Simulation summary

formula	space group	system	method	volume [Å³ per atom]	expt.
tetragonal Cs<sub>4</sub>OI<sub>2</sub>	I4/mmm	-	DFT-PBEsol	45.6	-
orthorhombic BiMoAs	Cmc2<sub>1</sub>	-	DFT-r2SCAN	21.0	-
trigonal Pb<sub>3</sub>SnHg<sub>4</sub>S<sub>4</sub>	P3m1	-	rev-vdW-DF2	29.3	-
rhombohedral RhKTe<sub>2</sub>	R-3m	-	DFT (LDA)	26.7	-
trigonal AlBNP	P3m1	under 20 GPa	DFT (LDA)	10.2	-
trigonal YLa<sub>3</sub>S<sub>6</sub>	P3m1	-	DFT-r2SCAN	26.1	-
monoclinic HgCdSeTe	Pm	-1.6% axial strain in the [001] direction	DFT-HSE06	32.0	-
WRu3	Pmm2	-	MACE-MPA-0 (machine-learned potential)	14.5	-
monoclinic Cd<sub>3</sub>PBrI<sub>2</sub>	Pm	-0.75% axial strain in the [010] direction	DFT-PBEsol	34.2	-
ZnRhF6	R-3	-	DFT-PBEsol	12.3	-
MnP-type WP	Pnma	(001) in-plane biaxial strain of +3%	DFT-HSE06	14.9	unstrained WP (Pnma): volume 14.39 Å³/atom (diffraction)
rhombohedral Al<sub>3</sub>YSc<sub>4</sub>N<sub>8</sub>	R3m	-	PET-MAD-S 1.6 (machine-learned potential)	10.5	-